Computed values

| crystal | space group | case | theory | remark | result | observed |
|---|---|---|---|---|---|---|
| MgAg2 | C2/c, #15 | - | r2SCAN | - | formation energy -0.14 eV per atom | - |
| SbSeCl | C2/m, #12 | - | rVV10 | without LO-TO splitting | top zone-centre optical mode 208 1/cm | - |
| Mg2Bi2AsP | C2, #5 | - | PBEsol | doubtful: the gap is so narrow that the bands may be inverted | electron effective mass m* 0.09 m_e | - |
| KTl2TaSe4 | I-42m | - | PET-OMAD-S (machine-learned potential) | - | cell volume per atom 30.3 Å³/atom | - |
| ordered Cd0.25Zn0.75Te | P-4m2, #115 | - | HSE06 | - | calculated lowest direct band-gap energy E_dir 1.987 eV | - |
| Cu2HgGeSSe3 | Cm, #8 | - | PBEsol | without LO-TO splitting | top zone-centre optical mode 331 1/cm | - |
| MgAgP | P4/nmm, #129 | - | rMS-RPBEl | - | formation energy -0.29 eV per atom | - |
| HfTiTaSn | P4mm, #99 | - | PBEsol | - | cell volume per atom 18.9 Å³/atom | - |
| La2Si2Te | R-3m | - | PET-OMat-S (machine-learned potential) | without LO-TO splitting | top zone-centre optical mode 323 1/cm | - |
| IrO2 | P42/mnm | - | HSE06 | - | cell volume per atom 10.4 Å³/atom | volume = 10.68 Å³/atom (diffraction) |
| In5Zn | Cmmm, #65 | - | MACE-MPA-0 (machine-learned potential) | doubtful: it relaxed to a cell whose proportions differ from the given one's by over 8%; without LO-TO splitting | top zone-centre optical mode 111 1/cm | - |
| TiMoHfC3 | P3m1, #156 | - | HSE06 | - | cell volume per atom 13.6 Å³/atom | - |
| Ba2MgInAu4Zn4 | C2/m | - | vdW-DF2 | - | calculated VBM–CBM gap 0.00 eV | - |
| Mg3Sr | Fm-3m, #225 | - | PBEsol | - | total EPC strength λ 0.429; electronic mean free path at T = 300 K 6.629 nm | - |
| KNaNb2O6 | Pm, #6 | (001)-plane biaxial strain: -0.75% | DD-PBE0 | - | calculated lowest direct band-gap energy E_dir 4.465 eV | - |
| SnPtS3Te | P3m1, #156 | - | HSE06+D3(BJ) | - | lowest zone-centre optic mode frequency (negative when imaginary) 38.58 1/cm | - |
| Sr2CdO2ClBr | I4mm, #107 | - | r2SCAN+D3(BJ) | - | hole conductivity effective mass (directional harmonic mean) 0.619 m_e | - |
| BaSr3Ga4Si4 | P-6m2, #187 | - | HSE06 | - | DOS near EF (about ±0.4 eV) 0.324 states/eV per atom; max. Γ phonon freq. (computed cell) 369.5 1/cm; mixing energy relative to SrGaSi and BaGaSi in the P-6m2 structure 6.051 meV/atom | - |
| Mg3CuGa2Al3 | P-62m, #189 | - | r2SCAN | doubtful: two programs disagree under PBEsol | c lattice constant 3.929 Å | - |
| LiHg2TlTe2Se2 | C2 | - | PBEsol | - | lowest zone-centre optic mode frequency (negative when imaginary) 24.01 1/cm | - |
| AlB2N3 | Imm2, #44 | - | PET-OMAD-S (machine-learned potential) | - | elastic Debye temperature θD 1310 K | - |
| Hg2ZnSe3 | P3m1, #156 | P = 8 GPa | PBEsol | - | lattice parameter a 4.029 Å; c lattice constant 10.13 Å; crystal density 8.205 g/cm^3; average nearest-neighbor distance 2.448 Å; shortest center-to-vertex distance in the Hg coordination polyhedron 2.517 Å; distance from Hg to its farthest first-shell neighbor 2.555 Å | - |
| K2AsF5 | I4mm, #107 | - | QSGW | - | calculated VBM–CBM gap 9.58 eV | - |
| ZrNiSi | P4/nmm | - | rMS-RPBEl | - | calculated VBM–CBM gap 0.00 eV | - |
| LiLuC | F-43m, #216 | keeping the LiScC lattice | DD-RSH-CAM | - | calculated lowest direct band-gap energy E_dir 1.301 eV | - |
| Mg3Te2S | Cc | - | r2SCAN | - | crystal density 3.369 g/cm^3; average nearest-neighbor distance 2.578 Å; lattice parameter a 7.576 Å; lattice parameter b 13.15 Å; c lattice constant 7.542 Å; β (conventional cell) 109.1 degrees | - |
| CuZrSe2 | P-3m1 | - | PBEsol | - | formation energy -0.88 eV per atom | - |
| CdPb3S3Se | R3m, #160 | keeping the CdHg3S3Se lattice | sX-LDA | doubtful: a control may not isolate what it is meant to, or may not be quite as described | calculated VBM–CBM gap 0.37 eV | - |
| K3ClI2 | P-3m1, #164 | - | MACE-MPA-0 (machine-learned potential) | - | cell volume per atom 41.1 Å³/atom | - |
| Ag2InBSe4 | I-4, #82 | - | PET-OMat-S (machine-learned potential) | without LO-TO splitting | top zone-centre optical mode 514 1/cm | - |
| 3R-MoS2 | - | (0001)-plane biaxial strain: -0.8% | B1WC | - | calculated lowest direct band-gap energy E_dir 2.582 eV | - |
| Cu2In | C2/c, #15 | (010) plane strained biaxially by +2.4%, remaining dimensions unchanged | MS-B86bl | - | DOS near EF (about ±0.2 eV) 0.286 states/eV per atom | - |